Calculated properties

| Compound | Space group | Theory | Mean atomic volume [Å^3/atom] | measured |
|---|---|---|---|---|
| Ho5Pd2In4 | Pbam | r2SCAN meta-GGA | 23.8 | - |
| Hf-Ir-Al compound Hf₂Ir₃Al₉ | Cmcm, no. 63 | r2SCAN meta-GGA | 15.6 | - |
| Sr3Pd7Au2 | R-3m | r2SCAN meta-GGA | 19.9 | - |
| gallium chromium ruthenium oxide (GaCrRuO₆) | P4₂nm, no. 102 | r2SCAN+U | 10.0 | - |
| Ce-Zn-Al compound CeZn₂Al₂ | I4/mmm, no. 139 | r2SCAN meta-GGA | 19.2 | - |
| Y-Zr-Zn compound YZr₃Zn₈ | P3m1, no. 156 | r2SCAN meta-GGA | 17.2 | - |
| RhPt2Cu8 | C2/m | r2SCAN meta-GGA | 12.5 | - |
| AsBPbS₄ | P2₁, no. 4 | r2SCAN+rVV10 | 22.6 | - |
| Hf-Ni-Zn compound HfNiZn₂ | Cmcm, no. 63 | r2SCAN meta-GGA | 14.8 | - |
| Pd15Sn4Sb | P4/mmm | r2SCAN meta-GGA | 16.1 | - |
| Ca3InN3 | P21/c | r2SCAN meta-GGA | 16.6 | - |
| silver copper ruthenium oxide (AgCuRuO₄) | Imma, no. 74 | r2SCAN meta-GGA | 12.1 | - |
| RaTeF | C2/m | r2SCAN+rVV10 | 29.5 | - |
| La-Ir-Al compound LaIr₂Al₉ | I4₁/amd, no. 141 | r2SCAN meta-GGA | 16.7 | - |
| CaNpO₈Se₂ | P-1, no. 2 | r2SCAN meta-GGA | 15.3 | - |
| Sc-Co-Cu-Zn compound Sc₄CoCu₂Zn | R-3m, no. 166 | r2SCAN meta-GGA | 17.0 | - |
| TeAt3 | C2/m | r2SCAN+rVV10 | 46.4 | - |
| CuEuO₆Se₂ | C2/c, no. 15 | r2SCAN+U | 14.8 | - |
| Ir-Al compound IrAl₂ | Cmcm, no. 63 | r2SCAN meta-GGA | 15.1 | - |
| Ti3Mn2Ag | P4/mmm | r2SCAN meta-GGA | 14.5 | - |
| BaFeLaO₆Ti | F-43m, no. 216 | r2SCAN+U | 12.5 | - |
| Cs2Tl3Bi | C2/c | r2SCAN meta-GGA | 44.9 | - |
| potassium thallium fluoride (K₃TlF₆) | P2₁/c, no. 14 | r2SCAN meta-GGA | 18.3 | K3TlF6 (Fd-3): volume 17.80 Å³/atom (diffraction) |
| Ag-In-Ga compound Ag₃In₃Ga₈ | Immm, no. 71 | r2SCAN meta-GGA | 19.6 | - |
| Ni-Pd-Au compound NiPd₄Au | Pmmm, no. 47 | r2SCAN meta-GGA | 14.8 | - |
| lithium gallium chloride (LiGaCl₃) | Pnma, no. 62 | r2SCAN meta-GGA | 22.6 | volume 22.58 Å³/atom (diffraction) |
| BaZrZn4 | P6/mmm | r2SCAN meta-GGA | 22.2 | - |
| C₆H₆N₄S₄ | C2/c, no. 15 | r2SCAN+rVV10 | 12.4 | volume 13.40 Å³/atom (293 K, diffraction) |
| copper gold fluoride (Cu₂AuF₈) | C2/m, no. 12 | r2SCAN+rVV10 | 13.0 | - |
| C10H12O3 | P-1 | r2SCAN+rVV10 | 8.3 | - |
| LaCu4In | F-43m | r2SCAN meta-GGA | 16.6 | - |
| Mg-Cu-Ga compound MgCu₈Ga₃ | P3m1, no. 156 | r2SCAN meta-GGA | 13.2 | - |